## ZnSnSbP [Cc, #9]
r2SCAN results
volumetric mass density: 5.24 g/cm3
energy above the convex hull of competing phases: 27 meV atom⁻¹
cohesive energy E<sub>c</sub>: 2.83 eV/atom

## Tm<sub>6</sub>MnSn<sub>2</sub>S<sub>14</sub> [P3, #143]
HSE06 results
remark: 4f levels left out
calculated E<sub>g</sub>^dir: 2.32 eV

## BaNd2NiO5 [Immm]
r²SCAN+U results
V/N: 14.9 Å^3/atom
measured: volume 14.70 Å³/atom (diffraction)

## DyFe₅B₂ [No. 71]
r2SCAN results
formation energy: -0.23 eV/atom